First-principles data

compound, space group, system, method, remark, result, expt.
Ru2Cl5Br, Amm2, -, PBE+D3(BJ), -, mean density of states in a window of roughly ±0.2 eV centred on EF 0.718 states/eV per atom, -
Ag3Au3Sn2, P-6m2, -, GGA-PBEsol, -, mean density of states in a window of roughly ±0.2 eV centred on EF 0.272 states/eV per atom, -
NiAuSn8, C222, +3% biaxial strain in the (001) plane, GGA-PBE, -, mean density of states in a window of roughly ±0.2 eV centred on EF 0.473 states/eV per atom; mean in-plane stress σ∥ (positive = tensile) 2.004 GPa, -
Nb2Se5, No. 139, P = 6 GPa, SCAN, -, mean density of states in a window of roughly ±0.2 eV centred on EF 0.653 states/eV per atom, -
Pd3Sn, No. 59, lattice fixed to that of Ag3Sn, GGA-PBEsol, -, mean density of states in a window of roughly ±0.2 eV centred on EF 0.443 states/eV per atom, -
Fe2CoCu, P2/m, -, DFT-LDA, -, mean density of states in a window of roughly ±0.2 eV centred on EF 0.819 states/eV per atom; average Fermi velocity 3.061 10⁵ m/s; spin polarisation near the Fermi level -52.46 %; maximum local spin moment 2.520 Bohr magnetons, -
HfNbC2, P-6m2, on the lattice of TiNbC2, GGA-PBE, -, mean density of states in a window of roughly ±0.2 eV centred on EF 0.619 states/eV per atom; average Fermi velocity 3.268 10⁵ m/s, -
Sr2NiReO6, No. 225, -, GGA-PBEsol, doubtful, mean density of states in a window of roughly ±0.2 eV centred on EF 0.605 states/eV per atom; maximum local spin moment 1.539 Bohr magnetons, -
CuTaS3, No. 38, lattice fixed to that of NaTaS3, DFT-LDA, -, mean density of states in a window of roughly ±0.2 eV centred on EF 0.280 states/eV per atom, -
TiCuAl2, No. 160, -, BLYP, -, mean density of states in a window of roughly ±0.2 eV centred on EF 0.638 states/eV per atom; average Fermi velocity 3.072 10⁵ m/s, -
ZrNbCSi, R3m, -, GGA-PBEsol, -, mean density of states in a window of roughly ±0.2 eV centred on EF 0.674 states/eV per atom; average Fermi velocity 3.602 10⁵ m/s, -
ZrRuSi, P-62m, -, r²SCAN, -, mean density of states in a window of roughly ±0.2 eV centred on EF 0.421 states/eV per atom, -
Co, No. 225, biaxially strained by -0.5% in the (110) plane, GGA-PBE, -, mean density of states in a window of roughly ±0.2 eV centred on EF 1.183 states/eV per atom; average Fermi velocity 3.682 10⁵ m/s; spin polarisation near the Fermi level -74.55 %; maximum local spin moment 1.639 Bohr magnetons; strain energy 0.785 meV/atom; mean in-plane stress σ∥ (positive = tensile) -2.204 GPa, "Co (cubic close-packed (fcc), nanocrystalline, Fm-3m): ordered moment = 1.8 μB (film, 21.6 nm, for Co, 300 K, SQUID magnetometry)"
Ti2ZrMoC4, No. 12, "(001) in-plane biaxial strain of +2.25%, no out-of-plane cell relaxation", GGA-PBEsol, -, mean density of states in a window of roughly ±0.2 eV centred on EF 0.352 states/eV per atom; strain energy 20.41 meV/atom; mean in-plane stress σ∥ (positive = tensile) 13.94 GPa, -
RuCu2Al, R-3m, on the lattice of AgCu2Al, GGA-PBE, -, mean density of states in a window of roughly ±0.2 eV centred on EF 0.677 states/eV per atom, -
NbWS4, P-6m2, +1% biaxial strain in the (0001) plane, optB86b-vdW, -, mean density of states in a window of roughly ±0.2 eV centred on EF 0.438 states/eV per atom, -
face-centered cubic Pt, -, -, r²SCAN, -, mean density of states in a window of roughly ±0.2 eV centred on EF 1.774 states/eV per atom; average Fermi velocity 4.186 10⁵ m/s; Hill shear modulus 55.33 GPa; isotropic Young's modulus in the Voigt–Reuss–Hill (VRH) scheme 155.2 GPa; stiffness matrix element C11 320.9 GPa; stiffness matrix element C12 237.0 GPa, "shear modulus = 60.8 GPa (fcc (A1)), Young's modulus = 165 GPa (298 K), C11 = 346.7 GPa (cubic, single crystal), C12 = 251 GPa (cubic, single crystal, 298 K)"
Ta2NbN3, No. 174, -, GGA-PBE, doubtful, mean density of states in a window of roughly ±0.2 eV centred on EF 0.108 states/eV per atom, -
AgCuCoSn, No. 216, P = 2.5 GPa, GGA-PBEsol, -, mean density of states in a window of roughly ±0.2 eV centred on EF 0.680 states/eV per atom; average Fermi velocity 4.670 10⁵ m/s; spin polarisation near the Fermi level -28.29 %, -
Ta5NbC3, No. 8, "(100) in-plane biaxial strain of -3%, no out-of-plane cell relaxation", GGA-PBEsol, -, mean density of states in a window of roughly ±0.2 eV centred on EF 0.271 states/eV per atom; strain energy 53.81 meV/atom; mean in-plane stress σ∥ (positive = tensile) -22.63 GPa, -
Mn4HgPb, No. 187, -, revTPSS, -, mean density of states in a window of roughly ±0.2 eV centred on EF 0.809 states/eV per atom; spin polarisation near the Fermi level 13.12 %; maximum local spin moment 3.595 Bohr magnetons, -
L12 ScPt3, -, -, PW91, -, mean density of states in a window of roughly ±0.2 eV centred on EF 0.672 states/eV per atom; average Fermi velocity 3.947 10⁵ m/s, -
TiTaSi4, Amm2, +0.5% uniaxial strain along [010], GGA-PBEsol, -, mean density of states in a window of roughly ±0.2 eV centred on EF 0.435 states/eV per atom; strain energy 0.205 meV/atom; applied uniaxial stress (σ > 0 for tension) 0.990 GPa, -
ZrNbO4, No. 123, "+2.4% strain along [001], no Poisson relaxation", GGA-PBE, -, mean density of states in a window of roughly ±0.2 eV centred on EF 0.784 states/eV per atom; strain energy 9.023 meV/atom; applied uniaxial stress (σ > 0 for tension) 11.05 GPa, -